Simulation summary

| Crystal | Symmetry | Case | Functional | Remark | Result | experiment |
|---|---|---|---|---|---|---|
| GaTe | - | isolated sheet, isotropic in-plane strain of -0.75% | PET-OMat-S (machine-learned potential) | - | lowest zone-center optical phonon frequency (negative if imaginary) 42.51 1/cm | - |
| hexagonal ZnSiN2 | P-6m2, no. 187 | - | DFT-LDA | - | lowest zone-center optical phonon frequency (negative if imaginary) -220.8 1/cm | - |
| cubic Fe | Fm-3m, no. 225 | (110) in-plane biaxial strain of +4.5% | r2SCAN meta-GGA | - | electronic DOS in a window of about ±0.2 eV centered on the Fermi energy 0.781 states/eV per atom; ⟨v_F⟩ 4.306 10⁵ m/s; spin polarization near the Fermi level -67.28 %; maximum atom-resolved spin moment 2.707 Bohr magnetons | unstrained Fe (fcc, Fm-3m): ordered moment = 0.7 μB (for Fe, metastable fcc phase) |
| monoclinic Zr3HfC2N2 | Cm, no. 8 | (100) in-plane biaxial strain of -1.5% | PET-MAD-S 1.6 (machine-learned potential) | - | V/N 12.2 Å3/atom | - |
| thortveitite-type Mg2As2O7 | - | (010) in-plane biaxial strain of +3% | r2SCAN meta-GGA | - | V/N 12.2 Å3/atom | unstrained Mg2As2O7 (C2/m): volume = 11.77 Å³/atom (diffraction) |
| PtCu3 | C2/m | -2.25% biaxial strain in the (100) plane | MS2 | - | electronic DOS in a window of about ±0.2 eV centered on the Fermi energy 0.386 states/eV per atom; ⟨v_F⟩ 6.432 10⁵ m/s | - |
| rhombohedral InBi2SbTe6 | R3m, no. 160 | - | rVV10 | doubtful: the gap is so narrow that the bands may be crossed or inverted | theoretical E_g^dir 0.321 eV | - |
| monoclinic CuAgZr4 | C2/m, no. 12 | uniaxial [010] strain of +2.25% | LDA (VWN) | - | theoretical band-gap energy 0.00 eV | - |
| HfNiGe | F-43m | +1% biaxial strain in the (001) plane | HSE06 hybrid DFT | - | theoretical band-gap energy 0.62 eV | - |
| TiScO3 | R3c | on the lattice of TiInO3 | DFT (PBE) | - | electronic DOS in a window of about ±0.2 eV centered on the Fermi energy 0.253 states/eV per atom; spin polarization near the Fermi level 73.86 %; maximum atom-resolved spin moment 0.748 Bohr magnetons | - |
| orthorhombic SnC3O8 | Cmmm, no. 65 | - | DFT (PBE) | doubtful: the gap is so narrow that the bands may be inverted | orientationally averaged effective hole mass (harmonic average) 0.692 m_e | - |
| trigonal GeYSb3Te7 | P3m1, no. 156 | - | r2SCAN meta-GGA | - | orientationally averaged effective hole mass (harmonic average) 0.104 m_e | - |
| monoclinic NbAlP2I2 | P2/m, no. 10 | - | PBE+D3(BJ) | - | mass density 5.106 g/cm3; mean nearest-neighbor separation 2.552 Å; a-axis length 6.075 Å; lattice parameter b 3.705 Å; lattice parameter c 6.426 Å; β angle of the conventional unit cell 101.6 degrees | - |
| AlScO3 | P3m1 | at 4.5 GPa | HSE06 hybrid DFT | - | theoretical E_g^dir 5.517 eV | - |
| Mg4S3Te | Pm | +2.25% uniaxial strain along [010], other dimensions held | r2SCAN meta-GGA | - | average electron effective mass 0.26 m_e | - |
| hexagonal AlGa3B2N6 | P-6m2, no. 187 | - | HSE06 hybrid DFT | - | theoretical band-gap energy 2.78 eV | - |